We ran DFT (PBE) on NbW2Mo in Pm and found that its mean atomic volume is 16 Å3/atom.
When LaCu₂InO₄ in C2/m, No. 12 (biaxial ε∥ = -2%, (001) plane) is calculated with SevenNet-0 (machine-learned potential), the mean atomic volume is 16 Å3/atom.
We ran DFT (PBEsol) on LiRh in P-6m2, No. 187 (biaxial ε∥ = -1%, (0001) plane) and found that its mean atomic volume is 13 Å3/atom.
We ran DFT (PBEsol) on InCuGa₂O₄ in P-6m2, No. 187 and found that its mean atomic volume is 12 Å3/atom.
When SrCaRu₂O₆ in I-42m, No. 121 (ε_[110] = +3%, uniaxial) is calculated with PET-OMat-S (machine-learned potential), the mean atomic volume is 12 Å3/atom.
We ran LAK on germanium-I and found that its mean atomic volume is 24 Å3/atom. Experiment gives Ge (Fd-3m) a volume of 22.64 Å³/atom (298 K, diffraction).
When Na₂TaNbO₆ in P4/m, No. 83 (biaxial ε∥ = +2%, (001) plane) is calculated with PET-OMAD-S (machine-learned potential), the mean atomic volume is 12 Å3/atom.
When PdPtNi₂Si₄ in Pm, No. 6 is calculated with DFT (r2SCAN), the mean atomic volume is 14 Å3/atom.